Ca2Mn2Si2C (space group C2/m) by DFT (r2SCAN) → mean atomic volume 17.1 A^3/atom
C₅V₂W₃ (space group P6̄m2) by DFT (r2SCAN) → largest atomic magnetic moment 0.67 μB, saturation magnetic polarisation Js 0.00 T, magnitude of the spin polarisation P at the Fermi energy 0.0 %, magnetic energy difference ΔE = E_other − EFM (lowest-energy other order) -4 meV per magnetic atom
BK₃O₃ (space group P1̄) by DFT-PBE → theoretical density 2.17 g/cm^3, crystal binding energy relative to isolated atoms 4.50 eV/atom
LiMgP (space group P4̄3m) by r2SCANh → computed band gap 2.47 eV; vs measured: LiMgP (F-43m): optical gap = 2.43 eV (taken as a direct gap, at an unstated temperature)
NiPY (space group Pnma) by DFT-PBE → theoretical density 6.10 g/cm^3, energy relative to competing phases 111 meV/atom, crystal binding energy relative to isolated atoms 5.28 eV/atom, DOS at the Fermi level 0.15 per eV per atom
niobium tin carbide MAX phase by r2SCAN+rVV10 → formation energy -0.52 eV/atom
GdFe2Si2 (space group I4/mmm) by r2SCAN+rVV10 → mean atomic volume 15.6 A^3/atom
Br₆TaTe₂ (space group P1̄) by hybrid DFT (HSE06) → computed smallest direct gap 1.40 eV
Co₆MnW (space group P6̄m2) by DFT (r2SCAN) → largest atomic magnetic moment 3.29 μB, saturation magnetic polarisation Js 0.00 T, magnitude of the spin polarisation P at the Fermi energy 0.0 %, magnetic energy difference ΔE = E_other − EFM (lowest-energy other order) -34 meV per magnetic atom
InAlCm₂O₆ (space group P2₁/c) by DFT (r2SCAN) → formation energy -3.05 eV/atom
Ag₂CoSe₂ (space group Ibam) by DFT (r2SCAN) → total magnetic moment per atom 0.00 Bohr magnetons per atom
Au₃I₄Tl (space group P1̄) by DFT (r2SCAN) → formation energy -0.23 eV/atom